Calculated properties

Cs₄TiGeCl₁₂ (R3̄m) was studied in HSE06 hybrid DFT, where its calculated electronic band gap equals 3.67 eV.
Sn₂Mo₂Se₃Te₅ (P3m1) was studied in HSEsol, where its calculated electronic band gap equals 0.00 eV.
Within DFT (PBEsol), Ga3AsSb2 (P3m1) (+1.2% uniaxial strain along [1-100]) is found to have a calculated electronic band gap of 0.00 eV.
Within r2SCAN meta-GGA, Sc₃GaO₆ (R3) (biaxially strained by -3% in the (112̄0) plane) is found to have a calculated electronic band gap of 4.81 eV.
Experimentally, unstrained BaZr0.5Sn0.5O3 (alloy, Pm-3m) has a band gap of 4.2 eV (UV-vis diffuse reflectance at room temperature). Ba₂ZrSnO₆ (P4/mmm) (biaxially strained by +2.4% in the (001) plane) was studied in DFT (PBEsol), where its calculated electronic band gap equals 1.75 eV.
Within HSEsol, Sn2WSiO8 (R3m) is found to have a calculated electronic band gap of 3.04 eV.
Experimentally, unstrained Na2PdC2 (P-3m1) has a smallest direct gap of 2.09 eV (powder, diffuse reflectance). Na₂PdC₂ (P3̄m1) (+2% (0001) biaxial strain, out-of-plane dimension fixed) was studied in DFT (PBE), where its calculated electronic band gap equals 0.83 eV.
Within DFT (PBEsol), ordered Ge₀.₄Si₀.₆ (C2/m) (same cell size and shape as Sn₂Si₃) is found to have a calculated electronic band gap of 0.24 eV.
Ag₂Li₃F₅ (I4/mmm) (at 3 gigapascals) was studied in DFT-LDA, where its calculated electronic band gap equals 0.00 eV.
Within HSE06@PBE, Ga6P5As (P3m1) (+2% biaxial strain in the (0001) plane) is found to have a calculated electronic band gap of 1.36 eV.
Within GW (G0W0 from PBE), YSc₂InN₄ (P2/m) (biaxially strained by +3.6% in the (001) plane) is found to have a calculated electronic band gap of 1.46 eV.
Within DFT (PBEsol), Ca2ZnMoO6 (I4/m) is found to have a calculated electronic band gap of 2.15 eV.
A two-dimensional (2D) nanosheet of tin(II) oxide (SnO) (uniaxial strain of +1% parallel to the shortest primitive vector, no Poisson relaxation) was studied in DFT (PBEsol), where its calculated electronic band gap equals 2.98 eV.
Within AM05, NaBaTiBiO₆ (F4̄3m) (same cell size and shape as NaBaZrBiO₆) is found to have a calculated electronic band gap of 0.17 eV.
Within rVV10, ZrMo₃Te₈ (Pm) (at 0.5 gigapascals) is found to have a calculated electronic band gap of 0.00 eV.
CdZn₂Te₃ (P3m1) was studied in HSE06@PBE, where its calculated electronic band gap equals 1.47 eV.
Ge2SeTe (P21/m) was studied in GW (G0W0 from PBE), where its calculated electronic band gap equals 0.41 eV.
Mg2Cd3HgTe6 (Cm) (+3% biaxial strain in the (100) plane) was studied in HSE06@PBE, where its calculated electronic band gap equals 1.27 eV.
ordered Sn₀.₂₅Si₁.₇₅C (P3m1) was studied in rev-vdW-DF2, where its calculated electronic band gap equals 0.00 eV.
Experimentally, unstrained Al2Cu (Al2Cu type, I4/mcm) has a band gap of 0 eV (a metal, no gap). Al₂Cu (P3̄m1) (biaxially strained by +1% in the (0001) plane) was studied in DFT-LDA, where its calculated electronic band gap equals 0.00 eV.
TiWTa2 (C2/m) (C2/m order with 67% unlike pairs) was studied in DFT (PBEsol), where its calculated electronic band gap equals 0.00 eV.
HfWO₅ (Amm2) was studied in r2SCAN meta-GGA, where its calculated electronic band gap equals 0.27 eV.
ordered Cd₀.₅Hg₀.₅Cl₂ (C2/m) was studied in PBEsol0, where its calculated electronic band gap equals 3.92 eV.
Experimentally, SnSSe (alloy, P-3m1) has a band gap of 1.59 eV (nanostructure, diffuse reflectance). Within GW (G0W0 from PBE), Janus SnSSe (P3m1) (+1.2% biaxial strain in the (0001) plane) is found to have a calculated electronic band gap of 1.28 eV.
Experiment gives Mo2Se3Te (alloy, P63/mmc) an optical gap of 1.42 eV (1 layer, photoluminescence peak). Within PBEsol0, Mo2Se3Te (P3m1) (+1.6% biaxial strain in the (0001) plane, other dimensions held) is found to have a calculated electronic band gap of 1.64 eV.
ordered Cd₀.₇₅Zn₀.₂₅S (P3m1) was studied in HSE06@PBE, where its calculated electronic band gap equals 2.36 eV.
TaWCSi (R3m) was studied in DFT (PBEsol), where its calculated electronic band gap equals 0.00 eV.
NaKGeF₆ (F4̄3m) was studied in GW (G0W0 from PBEsol), where its calculated electronic band gap equals 10.75 eV.
ordered AlSe₀.₅S₀.₅ (Pmn2₁) (at 2 gigapascals) was studied in AM05, where its calculated electronic band gap equals 1.69 eV.
Within GW (G0W0 from PBE), CSi₂O₆ (C2) is found to have a calculated electronic band gap of 9.33 eV.
Within DFT (PBE), Ge₂SnSe₂Te (I4/mmm) is found to have a calculated electronic band gap of 0.00 eV.
Within WC, indium monobismuthide (InBi) (P4/nmm) is found to have a calculated electronic band gap of 0.00 eV.